Calculated properties

As measured, WTe2 (1T') has a band gap of 0.06 eV (monolayer, film, epitaxial, approximate, spin-orbit gap, STS and ARPES). According to HSE06@PBE, a sheet of 2H-WTe2 [P63/mmc] (3 layers) has a computed band gap of 1.23 eV. In the lab, YN (Fm-3m) shows a band gap of 1.5 eV. At the GGA-PBEsol level, rock-salt yttrium mononitride [Fm-3m] (remark: doubtful: the gap is so narrow that the bands may be crossed or inverted) shows a computed band gap of 0.13 eV. At the HSE06 hybrid DFT level, NaLiTaNbO6 [R3] shows a computed band gap of 4.64 eV. In the lab, bulk AlN (adamantine, P63mc) shows a band gap of 6.2 eV (300 K). According to HSE06@PBE, the (11-20) face of wurtzite aluminum nitride [P6_3mc] (6.2 Å slab) has a computed band gap of 4.08 eV. According to optB88-vdW, SiSSe [P3m1] has a computed band gap of 0.64 eV. In experiments on bulk TiO2 (I41/amd), the band gap is 3.4 eV. According to r2SCAN+rVV10, the (110) surface of anatase TiO2 [I41/amd] (6.7 Å film) has a computed band gap of 2.60 eV. At the HSE06@PBE level, the (100) face of Ga6P5As [C2] (11.8 Å slab) shows a computed band gap of 1.74 eV. In the lab, Li2CdSnS4 (Pmn21) shows a band gap of 3.26 eV (orthorhombic). At the HSEsol level, wurtz-stannite Li2CdSnS4 shows a computed band gap of 3.01 eV. Experiment gives bulk Si (diamond, Fd-3m) a band gap of 1.11 eV (298 K). According to HSE06 hybrid DFT, the (110) face of diamond cubic silicon (hydrogen-terminated film, 13.6 Å thick) has a computed band gap of 1.58 eV. According to GGA-PBEsol, Li2Ga2TeSe3 [Fmm2] has a computed band gap of 0.80 eV. At the LDA+U level, Na4CrSO8 [Amm2] shows a computed band gap of 2.94 eV. At the RPBE level, the (110) face of TaWMo intermetallic [Fmm2] (5.3 Å slab) shows a computed band gap of 0.00 eV. According to r2SCAN meta-GGA, the (010) surface of W2Mo [Cmmm] (19.1 Å film) has a computed band gap of 0.00 eV. According to GGA-PBE, ordered Zr0.75Ti0.25O2 [C222] has a computed band gap of 2.93 eV. According to SCAN, TaAs [I41md] has a computed band gap of 0.00 eV. According to GGA-PBEsol, a (11-20) film of ordered Mg0.5Zn0.5Se (parent-cubic {110} orientation, thickness of about 8 Å, with replacement of the outermost selenium by oxygen) has a computed band gap of 1.70 eV. When Si3N4 (Fd-3m) is measured, the band gap is 4.8 eV (c (cubic)). According to HSE06@PBE, spinel silicon nitride has a computed band gap of 4.73 eV. When bulk GeBi2Te4 (R-3m) is measured, the band gap is 0.2 eV. According to rev-vdW-DF2, a sheet of GeBi2Te4 [R3m] (1 monolayer) has a computed band gap of 0.40 eV. At the PBE+D3(BJ) level, BaSrO4 [Pmn21] shows a computed band gap of 2.55 eV. Experiment gives BiI3 (R-3) a band gap of 1.7 eV. According to DFT-LDA, rhombohedral bismuth iodide has a computed band gap of 2.23 eV. In the lab, Mg0.5Zn0.5O (alloy) shows a band gap of 4.5 eV (film). At the r2SCAN meta-GGA level, the (010) face of ordered Mg0.5Zn0.5O [C2/m] (7.5 Å slab) shows a computed band gap of 1.35 eV. At the GGA-PBEsol level, RbCuTiPN [Pmm2] shows a computed band gap of 0.40 eV. According to AM05, cesium thallium lead bromide (CsTlPb2Br6) [Pmn2_1] has a computed band gap of 2.74 eV. At the optB86b-vdW level, a sheet of SnBiSbTe4 [R-3m] (2-layer-thick film) shows a computed band gap of 0.47 eV. According to PBE0@PBE, a sheet of ordered Bi2Se0.5Te2.5 [Pm] (1 monolayer) has a computed band gap of 2.11 eV. At the r2SCAN meta-GGA level, the (010) face of yttrium scandium indium nitride (YSc2In2N5) [Imm2] (6.9 Å slab) shows a computed band gap of 1.21 eV. In experiments on bulk ZrSiO4 (body-centred tetragonal, I41/amd), the band gap is 6.5 eV (approximate experimental value). At the HSE06@PBE level, the (001) face of reidite (zirconium orthosilicate) (13.1 Å slab) shows a computed band gap of 6.28 eV. According to GGA-PBE, K2ReICl5 [I4mm] has a computed band gap of 0.99 eV. Experiment gives bulk PbTe (Fm-3m) a band gap of 0.3 eV (298 K). At the RPBE level, the (001) surface of rock-salt PbTe [Fm-3m] (9.8 Å film) shows a computed band gap of 0.94 eV. According to r2SCAN+D3(BJ)-ATM, sulvanite-type copper niobium sulfide has a computed band gap of 1.82 eV. In experiments on Hf0.5Ti0.5O2 (orthorhombic, Pbcn), the optical gap is 3.42 eV (film, annealed, indirect allowed transition, XPS Hf:Ti 0.38:0.62, optical absorption). According to AM05, ordered Hf0.5Ti0.5O2 [I4_1/a] has a computed band gap of 3.25 eV. According to HSEsol, the (100) surface of SnGe5 [C2/m] (12.5 Å film, hydrogen-capped) (remark: doubtful: the step to a band edge, which was taken from another method's bands, may not hold here) has a computed band gap of 0.76 eV.